First-principles data

hybrid DFT (HSE06) run on Pr2O2Te (I4/mmm) (remark: 4f levels left out) finished: theoretical electronic band gap = 2.36 eV [expt.: band gap 2.6 eV (powder, diffuse reflectance)]
GW (G0W0@r2SCAN) run on perovskite LaScO₃, start: r²SCAN finished: theoretical electronic band gap = 6.99 eV [expt.: band gap 6.0 eV (onset of optical conductivity)]
hybrid DFT (HSE06) run on triclinic KFeAs₂O₇ (No. 2) finished: theoretical electronic band gap = 4.19 eV
r2SCAN+rVV10 run on SrGd2O4 (Pnma) finished: theoretical electronic band gap = 3.91 eV